Simulation summary

Calculations on In3AlGa2N6 [P31m, No. 157] with GFN1-xTB (tight binding) yield a GH of 36.53 GPa, a polycrystalline Young's modulus (Hill) of 95.92 GPa and a maximum phonon frequency at Γ (simulation cell) of 493.9 1/cm.
With RPBE, we obtain for a 4H-Au(0001) slab (4.8 Å slab) a WF of 5.2 eV. In the lab, Au (Fm-3m) shows a work function of 5.1 eV (approximate value).
Calculations on PdAuSn8 [C222, No. 21] with PBEsol yield a mean density of states in a window of roughly ±0.2 eV centred on EF of 0.418 states/eV per atom.
With RPBE, we obtain for a VN(10-10) slab [P63/mmc, No. 194] (9.5 Å slab) a WF of 3.9 eV. Experimentally, VN (Fm-3m) has a work function of 3.56 eV.
Calculations on a (001)-cut slab of PbS (thickness ≈ 15 Å, Cd substituted for the outermost Pb) with LDA yield an average nearest-neighbor distance of 2.721 Å, a geometric thickness (center to center of the outermost atoms) of 11.55 Å and a substituent–host NN distance in the slab of 2.558 Å.
With PET-OMat-S (machine-learned potential), we obtain for the (001) surface of CoCu [Pmmn] (5.0 Å film) a surface energy σ of 1.8 J/m².
Calculations on the (110) surface of zinc-blende BeS [F-43m] (10.3 Å film) with r2SCAN yield an electron affinity χ of 3.3 eV.
With PBEsol, we obtain for B6PN5 [P31m] a hole effective mass (harmonic mean over directions) of 0.663 m₀, a GH of 301.1 GPa, a polycrystalline Young's modulus (Hill) of 687.2 GPa, a maximum phonon frequency at Γ (simulation cell) of 1064 1/cm, a ΔH_mix relative to BN (P63mc) and BP (P63mc) of 313.4 meV/atom and a VRH Poisson's ratio of 0.141.
Calculations on neutral antisite Ga on the Al sublattice (site 2 of 2) in InGaAl2O6 [R3, No. 146] (supercell of 40 atoms) with PBEsol+D3(BJ) yield a calculated width of the largest electronic gap close to EF of 2.780 eV and a calculated electronic gap between occupied and empty levels of 2.780 eV.
With PBEsol, we obtain for AlB2-type YSi2 a mean density of states in a window of roughly ±0.2 eV centred on EF of 0.618 states/eV per atom.
Calculations on PdAgCu2 [P4/mmm, No. 123] with PBE yield a mean density of states in a window of roughly ±0.4 eV centred on EF of 0.304 states/eV per atom.
Calculations on a 2D slab of GeBi2S2Te2 [R3m, No. 160] (1-layer-thick film) with r²SCAN+rVV10 (remark: doubtful) yield an electron affinity χ of 5.2 eV.
With Stillinger-Weber (force field), we obtain for a zincblende CdTe(110) slab (6.9 Å slab) (remark: doubtful: this method may have relaxed the cell to another structure than the given one) a surface energy σ of 0.6 J/m².
With PBEsol, we obtain for Al2ScGaN4 [Cm, No. 8] a calculated density of 4.997 g cm⁻³, an average nearest-neighbor distance of 2.049 Å, a cell parameter a of 9.824 Å, a lattice constant b of 2.985 Å, a unit cell dimension c of 5.174 Å and a ∠(a, c) of the conventional cell of 100.2 degrees.
With r2SCAN, we obtain for a neutral missing Ga atom in CaGa2Sb2 [R-3m, No. 166] (supercell of 35 atoms) a mean density of states in a window of roughly ±0.4 eV centred on EF of 0.196 states/eV per atom.
Calculations on a trirutile-type MgTa2O6(100) slab (7.1 Å slab) with HSE06@PBE yield a calculated Eg^dir of 5.243 eV. Experimentally, bulk MgTa2O6 (P42/mnm) has a band gap of 4.28 eV (absorption edge in optical transmission).